With HSEsol, we obtain for CrB-type YGe (biaxially strained by -0.8% in the (001) plane) a V/N of 21.8 A^3/atom. Calculations on In3Ga3Sb5As in P3m1 with PET-OMat-S (machine-learned potential) yield a V/N of 32.1 A^3/atom. Measurements on unstrained Sr2RuH6 (Fm-3m) find a volume of 12.19 Å³/atom (diffraction). With DFT-r2SCAN, we obtain for Sr2RuH6 in Fm-3m (biaxially strained by +3% in the (001) plane) a V/N of 12.7 A^3/atom. With DFT-PBEsol, we obtain for Cu2TlAlS3Se in P1 a V/N of 20.6 A^3/atom.